Computed values

G0W0@r2SCAN (with r2SCAN's spin-orbit coupling added) gives CsLaZnTe3 (Cmcm) a smallest direct bandgap in single-shot GW (G₀W₀) with spin–orbit effects of 2.51 eV and a calculated energy of the minimum direct gap above E_g in G₀W₀ with SO coupling of 0.00 eV. r2SCAN meta-GGA predicts that La2Pd3Ga2 (Cmcm) has a shear elastic modulus of 15 GPa and a Young modulus of 44 GPa. r2SCAN meta-GGA gives Ga2Al2SiO8 (C2/m) a ΔE_f of -2.72 eV atom⁻¹. the study of a defect (r2SCAN+rVV10, against HSE06's band edges) predicts that Zn on Si's site in Ag2SiSe3 (Cmc21) has an E_form (mid-gap Fermi level, growth conditions favoring the defect) of 0.62 eV. r2SCAN meta-GGA gives Zr12V12BC17 (C2/m) (non-spin-polarized) a cell volume per atom of 12.5 Å³ per atom. G0W0@r2SCAN (with r2SCAN's spin-orbit coupling added) predicts that Cd2Sn2BiP3 (C2) has a smallest direct bandgap in single-shot GW (G₀W₀) with spin–orbit effects of 0.35 eV and a calculated energy of the minimum direct gap above E_g in G₀W₀ with SO coupling of 0.00 eV. r2SCAN meta-GGA predicts that the (001) surface of LiTi4N4 (I4/m) has a surface energy per unit area of 1.46 J m⁻². r2SCAN meta-GGA gives the (101) surface of FePt2Cu (P4/mmm) a surface energy per unit area of 2.15 J m⁻². r2SCAN meta-GGA predicts that stannite copper zinc tin sulfide has a net spin moment of 0.00 μB per atom. r2SCAN meta-GGA gives Cs2KZrOF5 (I4mm) a net spin moment of 0.00 μB per atom. r2SCAN+rVV10 predicts that the (110) surface of Pb2BrClF2 (P4mm) (remark: a learned potential puts a cut that couldn't be used 0.19 J/m² lower) has an electron affinity at the semilocal level of 3.45 eV and a VBM depth below vacuum (semi-local functional) of 6.83 eV. r2SCAN meta-GGA gives SmMgPt (P-62m) a crystallographic density D_x of 9.32 g/cm3, a formation energy ΔE_cp relative to the most competing phases of -49 meV atom⁻¹ and an electronic density of states at the Fermi level N(E_F) of 0.81 per eV per atom. r2SCAN meta-GGA gives Cd3(BO3)2 (P-1) a shear elastic modulus of 31 GPa and a Young modulus of 86 GPa. an optimally tuned hybrid with spin-orbit coupling predicts that zinc orthoarsenate (P2_1/c) has a calculated E_gap of 5.70 eV. OFR2 predicts that V6PtGe (Pm-3) has a crystallographic density D_x of 8.92 g/cm3 and an electronic density of states at the Fermi level N(E_F) of 1.46 per eV per atom. r2SCAN meta-GGA gives the neutral oxygen vacancy in cubic calcium metasilicate perovskite (Pm-3m) (O-rich) an E_f of 6.56 eV. r2SCAN+rVV10 gives Be2PbSiP4 (I-4) a ΔE_f of -0.24 eV atom⁻¹. r2SCAN meta-GGA gives the (001) surface of Mg4GaAl3Cr4S16 (P2/m) (remark: may be polar) a surface energy per unit area of 0.87 J m⁻². r2SCAN meta-GGA gives the (0001) surface of UHf4N5 (R-3m) a surface energy per unit area of 2.40 J m⁻². r2SCAN+rVV10 gives Bi4InTe7 (P-3m1) a ΔE_f of -0.28 eV atom⁻¹. r2SCAN meta-GGA gives an isolated Ge solute atom in TiMoN2 (Pmmn) a N-site substitutional solution enthalpy of Ge of 5.75 eV, a solution energy of Ge on the N site at saturation of 6.37 eV and a volume change per Ge atom substituting for N of 13.5 Å^3. r2SCAN+U predicts that hafnium pyrovanadate (Pa-3) has a cell volume per atom of 17.5 Å³ per atom. In experiments on HfV2O7 (Pa-3), the volume is 16.77 Å³/atom (diffraction). r2SCAN+rVV10 gives Mg2HgS3 (Cc) a bulk elastic modulus of 61 GPa. r2SCAN+U gives manganese(II) tungstate (P2/c) a lowest optical phonon frequency at Γ of 90 cm^-1. r2SCAN meta-GGA predicts that Ta7Mo (Im-3m) has a crystallographic density D_x of 16.02 g/cm3, a formation energy ΔE_cp relative to the most competing phases of 37 meV atom⁻¹, a cohesive energy (E_coh) of 7.70 eV atom⁻¹ and an electronic density of states at the Fermi level N(E_F) of 1.14 per eV per atom. r2SCAN meta-GGA gives the (103) surface of lithium aluminum oxide (P4_12_12) a surface energy per unit area of 1.60 J m⁻². r2SCAN+rVV10 predicts that the (100) surface of Cu2HgSiTe2Se2 (C2) has an electron affinity at the semilocal level of 4.20 eV and a VBM depth below vacuum (semi-local functional) of 4.57 eV. r2SCAN meta-GGA predicts that the (111) surface of SrPt2Zn4 (P4_2/mnm) has a surface energy per unit area of 1.08 J m⁻². r2SCAN meta-GGA gives V12NiGa3 (Pmmm) (remark: the magnetic order is undecided) a maximum local moment m_max of 0.84 μB, a volume magnetization μ_0M of 0.00 T and an absolute DOS spin polarization at E_F of 0.00 %. the study of doping limits (r2SCAN, against HSE06's band edges) gives Ba3SrO4 (Pm-3m) a p-type doping limit relative to the valence band maximum of 0.34 eV and an n-type doping limit below the CBM of 0.33 eV. r2SCAN+rVV10 gives the (20-3) surface of InSn16(BF4)7F28 (Cm) (remark: perhaps lowered by a distortion) a surface energy per unit area of 0.24 J m⁻². r2SCAN+U gives schafarzikite-type NiSb2O4 a crystallographic density D_x of 5.75 g/cm3.